DFT results

Calculations on vanadium substituting for titanium in SrTiO$_{3}$ [P4/mmm, No. 123] (under +1.5% of biaxial strain in the (001) plane, 16.7% V) with r²SCAN yield a computed widest gap near the Fermi level of 1.229 eV and a computed gap between filled and empty levels of 0.315 eV. As measured, undoped SrTiO3 (cubic perovskite, Pm-3m) has a band gap of 3.3 eV (indirect, approximate).
Calculations on bismuth substituting for tin (Bi$_\text{Sn}$) (next to 6 S) in TiSn$_{3}$S$_{7}$Se [Cm, No. 8] (1 in 6) with r²SCAN yield a computed widest gap near the Fermi level of 0.440 eV and a computed gap between filled and empty levels of 0.000 eV.
Calculations on NaLiCr$_{2}$O$_{4}$ [P$\bar{1}$, No. 2] with GGA-PBE yield a computed widest gap near the Fermi level of 1.635 eV and a computed gap between filled and empty levels of 1.635 eV.
Calculations on a neutral vacancy on the sulfur sublattice (V$_\text{S}$) (site 1 of 2) in Ge$_{4}$S$_{2}$SeTe [Pm, No. 6] (32-atom cell) with GGA-PBEsol yield a computed widest gap near the Fermi level of 0.358 eV and a computed gap between filled and empty levels of 0.358 eV.
Calculations on Al substituting for Zn in MgZnO2 [I212121] (under -1% of biaxial strain in the (100) plane, 1 in 8) with r²SCAN+D3(BJ) yield a computed widest gap near the Fermi level of 2.543 eV and a computed gap between filled and empty levels of 0.000 eV. Measurements on Mg0.5Zn0.5O (alloy) find a band gap of 4.5 eV (film, metastable solid solution).
Calculations on nitrogen substituting for oxygen (N$_\text{O}$) (site 3 of 8) in Y$_{2}$TaNbO$_{8}$ [P1, No. 1] (1 in 16) with GGA-PBEsol yield a computed widest gap near the Fermi level of 1.996 eV and a computed gap between filled and empty levels of 0.424 eV.
Calculations on a neutral vacancy on the oxygen sublattice (V$_\text{O}$) (site 2 of 4) in Lu$_{2}$Si$_{4}$TaNbO$_{16}$ [P$\bar{4}$m2, No. 115] (24-atom cell) with rSCAN yield a computed widest gap near the Fermi level of 1.347 eV and a computed gap between filled and empty levels of 0.795 eV.
Calculations on Al5BN6 [R3] with HSE06@PBE yield a computed widest gap near the Fermi level of 5.778 eV and a computed gap between filled and empty levels of 5.778 eV.
Calculations on a neutral vacancy on the oxygen sublattice (V$_\text{O}$) (3-fold site) in PbGeO$_{4}$ [Cmmm, No. 65] (24-atom cell) with r²SCAN yield a computed widest gap near the Fermi level of 0.375 eV and a computed gap between filled and empty levels of 0.375 eV.
Calculations on bromine substituting for sulfur (Br$_\text{S}$) (site 2 of 4) in W$_{3}$MoS$_{8}$ [Pmm2, No. 25] (1 in 16) with HSE (remark: doubtful: the moment doesn't fit the electron count, so bands are partly filled on this k-mesh) yield a computed widest gap near the Fermi level of 0.745 eV, a computed gap between filled and empty levels of 0.000 eV, a net spin moment of the cell of 0.500 μB and a largest spin moment on one atom of 0.108 μB. In the lab, Mo0.25W0.75S2 (alloy, P63/mmc) shows a band gap of 2.27 eV (1 layer, 300 K, scanning tunnelling spectroscopy).
Calculations on LuTaO4 [P2/c] with HSE06@PBE yield a computed widest gap near the Fermi level of 6.335 eV and a computed gap between filled and empty levels of 6.335 eV.
With HSEsol, we obtain for Ge$_{3}$Si$_{3}$N$_{8}$ [P$\bar{6}$, No. 174] a computed widest gap near the Fermi level of 4.780 eV and a computed gap between filled and empty levels of 4.780 eV.
With HSE, we obtain for KFeSe$_{2}$ [C2/c, No. 15] a computed widest gap near the Fermi level of 1.822 eV, a computed gap between filled and empty levels of 1.822 eV and a largest spin moment on one atom of 3.514 μB. In experiments on it, the ordered moment is 3 μB (for Fe, moment perpendicular to chain).
Calculations on N substituting for O (site 1 of 2) in Li2ZrWO6 [R3] (8.33% N) with HSE06@PBE yield a computed widest gap near the Fermi level of 2.056 eV, a computed gap between filled and empty levels of 1.343 eV, a net spin moment of the cell of 1 μB and a largest spin moment on one atom of 0.248 μB.
With HSE06@PBE, we obtain for a neutral vacancy on the oxygen sublattice (V$_\text{O}$) in rock-salt ZnO (32-atom cell) a computed widest gap near the Fermi level of 2.123 eV and a computed gap between filled and empty levels of 2.123 eV. In the lab, undoped ZnO (P63mc) shows a band gap of 3.4 eV (0 K).
Calculations on a neutral tin-on-zinc antisite defect (Sn$_\text{Zn}$) in MgZnSn$_{2}$O$_{6}$ [R3, No. 146] (40-atom cell) with HSE06@PBE yield a computed widest gap near the Fermi level of 2.836 eV and a computed gap between filled and empty levels of 1.314 eV.
With HSE, we obtain for a neutral vacancy on the oxygen sublattice (V$_\text{O}$) (site 2 of 2) in Rb$_{2}$KTaO$_{8}$ [I$\bar{4}$2m, No. 121] (24-atom cell) a computed widest gap near the Fermi level of 5.422 eV and a computed gap between filled and empty levels of 5.422 eV.
Calculations on a neutral Te vacancy in rock-salt BaTe [Fm-3m] (32-atom cell) with HSE yield a computed widest gap near the Fermi level of 1.239 eV, a computed gap between filled and empty levels of 0.000 eV, a net spin moment of the cell of 2 μB and a largest spin moment on one atom of 0.035 μB.
Calculations on NiO8ICl [R3] with r²SCAN yield a computed widest gap near the Fermi level of 2.068 eV and a computed gap between filled and empty levels of 2.068 eV.
With PBE0@PBE, we obtain for a neutral arsenic-on-phosphorus antisite defect (As$_\text{P}$) (site 1 of 3) in Ga$_{5}$AlP$_{3}$As$_{3}$ [P1, No. 1] (36-atom cell) a computed widest gap near the Fermi level of 2.632 eV and a computed gap between filled and empty levels of 2.632 eV.
Calculations on a neutral vacancy on the selenium sublattice (V$_\text{Se}$) in rock-salt MgSe (32-atom cell) with mBJ yield a computed widest gap near the Fermi level of 1.300 eV and a computed gap between filled and empty levels of 1.300 eV. Experiment gives undoped MgSe (zinc blende, F-43m) a band gap of 4.05 eV (300 K).
With GGA-PBE, we obtain for cadmium substituting for indium (Cd$_\text{In}$) in InAl$_{2}$P$_{3}$ [I$\bar{4}$m2, No. 119] (1 in 5) a computed widest gap near the Fermi level of 1.538 eV and a computed gap between filled and empty levels of 0.000 eV.
With HSE, we obtain for a neutral phosphorus-on-indium antisite defect (P$_\text{In}$) (site 3 of 4) in In$_{4}$Ga$_{3}$P$_{6}$As [Cm, No. 8] (28-atom cell) a computed widest gap near the Fermi level of 0.549 eV and a computed gap between filled and empty levels of 0.481 eV.
With GGA-PBEsol, we obtain for HfSiC2 [R3m] a computed widest gap near the Fermi level of 1.248 eV and a computed gap between filled and empty levels of 1.248 eV.